Calculations on WHf3O8 (space group P2/m) with r²SCAN yield a volume of 12.2 Å³ per atom.
Calculations on trigonal Al2GaAs3 (space group No. 156) with PET-MAD-S 1.6 (machine-learned potential) yield a volume of 22.9 Å³ per atom.
Calculations on Ga3Al2Sb5 (space group Imm2) with PBEsol yield a volume of 28.9 Å³ per atom.
With PET-MAD-S 1.6 (machine-learned potential), we obtain for rhombohedral LiKO8I2 (space group No. 166) (at p = 5 GPa) a volume of 13.8 Å³ per atom.
As measured, unstrained MoN (P63mc) has a volume of 10.01 Å³/atom (diffraction). With r²SCAN, we obtain for NiAs-type MoN (under biaxial strain of +0.75% in the (11-20) plane) a volume of 10.1 Å³ per atom.
Calculations on trigonal AlBN2 (space group No. 164) with vdW-DF yield a volume of 12.9 Å³ per atom.
With PBE, we obtain for trigonal AlScN2 (space group No. 156) a volume of 12.6 Å³ per atom.
When unstrained Ca2PI (R-3m) is measured, the volume is 29.75 Å³/atom (diffraction). With CHGNet 0.3.0 (machine-learned potential), we obtain for Ca2PI (space group R-3m) (-1.2% uniaxial strain along [11-20]) a volume of 30.1 Å³ per atom.
With MACE-MPA-0 (machine-learned potential), we obtain for hexagonal Co3Cu (space group No. 187) a volume of 11.2 Å³ per atom.
With PET-OMat-S (machine-learned potential), we obtain for orthorhombic Co2Ru2MoTa (space group No. 44) a volume of 13.8 Å³ per atom.
Calculations on hexagonal GaMn12Y2Ge11 (space group No. 183) with PBE yield a volume of 14.6 Å³ per atom.
Experimentally, unstrained ZnCO3 (R-3c) has a volume of 9.39 Å³/atom (diffraction). With PBEsol, we obtain for smithsonite (ZnCO3) (-1.2% [0001] uniaxial strain) a volume of 9.3 Å³ per atom.
With PET-MAD-S 1.6 (machine-learned potential), we obtain for orthorhombic Ti3HfSi4 (space group No. 47) (under biaxial strain of +0.5% in the (010) plane) a volume of 15.2 Å³ per atom.
Calculations on TiNbCuAl5 (space group P4/mmm) (+1% biaxial strain in the (001) plane) with r²SCAN yield a volume of 15.7 Å³ per atom.
Calculations on hexagonal AlWTa (space group No. 187) with PBE yield a volume of 17.0 Å³ per atom.
Calculations on rhombohedral Al4Ni3Pt (space group No. 146) (+1% [0001] uniaxial strain) with PET-OMAD-S (machine-learned potential) yield a volume of 12.7 Å³ per atom.